DFT results

| crystal | space group | case | observed | functional | remark | result |
|---|---|---|---|---|---|---|
| KGaBr3 | R3c | - | - | PBE | - | formation energy per atom -1.17 eV atom⁻¹ |
| Cu8CrO6 | No. 185 | - | - | r2SCAN | - | highest spin magnetic moment among all atomic sites 3.180 μB |
| BaCaTi2O6 | No. 38 | under biaxial strain of -1% in the (001) plane | - | rigid-ion Morse (force field) | doubtful | volume 11.9 A^3/atom |
| Cd5STe4 | No. 160 | - | - | PBEsol | - | a-axis lattice constant 4.499 angstrom; cell parameter along the c axis 55.13 angstrom; mass density 5.693 g cm⁻³; mean NN distance 2.723 angstrom; shortest Te nearest-neighbour distance 2.785 angstrom; longest Te–X distance (X = first-shell neighbor) 2.814 angstrom |
| CuHfN2 | No. 156 | -3% uniaxial strain parallel to [0001] | - | LDA | - | mean density of states in a window of roughly ±0.2 eV centred on EF 0.819 states/eV per atom; mean Fermi velocity ⟨vF⟩ 2.689 10⁵ m/s; strain energy per atom 10.81 meV/atom |
| 2H-WSe2 | P63/mmc | at 2 GPa | - | rev-vdW-DF2 | - | lowest Γ-point phonon frequency excluding acoustic modes (imaginary reported as negative) 28.43 cm⁻¹ |
| Ni3Cu3Sn2 | Pm | +1.5% biaxial strain in the (001) plane | - | LDA | - | mean density of states in a window of roughly ±0.2 eV centred on EF 0.498 states/eV per atom; strain energy per atom 4.157 meV/atom; mean in-plane stress σ∥ (positive = tensile) 3.395 GPa |
| Au2ClBr | No. 109 | -3.6% equibiaxial strain in (001), other strain components zero | - | PBE0@PBE | - | calculated band gap Eg 3.30 eV |
| MnBi2Te4 | - | ultrathin sheet, isotropic in-plane strain of +0.8% | - | PBEsol | - | magnetic moment per atom 0.71 Bohr magnetons per atom |
| SnSi3C4 | No. 156 | under biaxial strain of +0.75% in the (0001) plane | - | GW (G₀W₀@PBEsol) | - | calculated lowest direct bandgap 3.416 eV |
| MnO | No. 26 | - | MnO (rock-salt, Fm-3m): ordered moment 4.7 μB (for Mn) | PBE | - | highest spin magnetic moment among all atomic sites 4.657 μB |
| Cd2SSe | P-6m2 | +2.4% biaxial strain in the (0001) plane | - | PBEsol+D3 | without LO-TO splitting | highest Γ-point phonon frequency 213 cm⁻¹ |
| NiCuIn2 | No. 10 | - | - | PBE | - | calculated band gap Eg 0.00 eV |
| CuAl3 | No. 164 | - | - | PBEsol | - | a-axis lattice constant 2.794 angstrom; cell parameter along the c axis 8.730 angstrom; mass density 4.065 g cm⁻³; mean NN distance 2.642 angstrom; shortest interatomic distance involving Cu 2.591 angstrom |
| VMo3N4 | No. 10 | - | - | PET-MAD-S 1.6 (machine-learned potential) | - | formation energy per atom -0.69 eV atom⁻¹ |
| InAl2N3 | No. 36 | under biaxial strain of +1% in the (001) plane | - | PBE | - | harmonic mean of the directional hole effective masses 0.570 m₀; strain energy per atom 2.638 meV/atom; mean in-plane stress σ∥ (positive = tensile) 3.543 GPa |
| HfTiMo2Si8 | Pm | -0.8% biaxial strain in the (100) plane | - | r2SCAN | - | mean density of states in a window of roughly ±0.4 eV centred on EF 0.368 states/eV per atom; strain energy per atom 1.480 meV/atom; mean in-plane stress σ∥ (positive = tensile) -1.977 GPa |
| PbMoO3 | Pm-3m | on the lattice of PbBiO3 | - | SevenNet-l3i5 (machine-learned potential) | - | C11 42.68 GPa; C12 131.6 GPa; C44 31.90 GPa |
| PdRuFe4 | Cmme | - | - | r2SCAN | doubtful: it includes the strain energy of another functional's geometry | formation energy per atom 0.05 eV atom⁻¹ |
| As2SeS2 | - | sheet, +2% biaxial strain in its plane | - | r2SCAN | - | electron affinity χ 3.73 eV |
| AlBN2 | No. 8 | under biaxial strain of -1.6% in the (100) plane | - | r2SCAN | - | calculated band gap Eg 3.67 eV |
| Hf3CrCo5Ni3 | No. 160 | - | - | PBE | - | a-axis lattice constant 4.811 angstrom; cell parameter along the c axis 23.63 angstrom |
| Cd2Mn3O8 | C2/m | -3% biaxial strain in the (010) plane | - | LDA | doubtful | strain energy per atom 19.54 meV/atom |
| Ti3Pd3GeSi2 | No. 189 | - | - | PET-OMat-S (machine-learned potential) | - | bulk modulus B0 155 GPa |
| In2GaAs3 | No. 156 | ordering with P3m1 symmetry, 17% of pairs unlike | - | LDA | - | volume 25.8 A^3/atom |
| In3B5N8 | No. 44 | - | - | PBE+D3(BJ) | - | mass density 5.009 g cm⁻³; mean NN distance 1.636 angstrom; a-axis lattice constant 2.782 angstrom; b lattice parameter 24.80 angstrom; cell parameter along the c axis 4.906 angstrom; ⟨d⟩ from the In site to its 3 NNs 2.048 angstrom |
| CdZn3S4 | P3m1 | +1.5% biaxial strain in the (10-10) plane | - | PET-MAD-S 1.6+D3(BJ) (machine-learned potential) | - | volume 21.0 A^3/atom |
| AgIn | No. 221 | - | - | PBEsol+SOC | - | mean density of states in a window of roughly ±0.2 eV centred on EF 0.402 states/eV per atom; mean Fermi velocity ⟨vF⟩ 11.66 10⁵ m/s |
| SbFeO3 | No. 161 | - | - | HSE03 | - | calculated lowest direct bandgap 2.631 eV; highest spin magnetic moment among all atomic sites 4.105 μB |
| Co3PtSi4 | R3 | - | - | PET-OMat-S (machine-learned potential) | without LO-TO splitting | highest Γ-point phonon frequency 394 cm⁻¹ |
| α-Fe | - | +4.5% equibiaxial strain in (111), other strain components zero | unstrained Fe (Im-3m): ordered moment 2.2 μB (for Fe, neutron scattering) | PBEsol | - | mean density of states in a window of roughly ±0.2 eV centred on EF 0.967 states/eV per atom; mean Fermi velocity ⟨vF⟩ 3.839 10⁵ m/s; highest spin magnetic moment among all atomic sites 2.266 μB; mean in-plane stress σ∥ (positive = tensile) 17.46 GPa |
| Cs2Ba3Sr3 | No. 160 | - | - | PET-OMat-S (machine-learned potential) | - | lowest Γ-point phonon frequency excluding acoustic modes (imaginary reported as negative) 24.56 cm⁻¹ |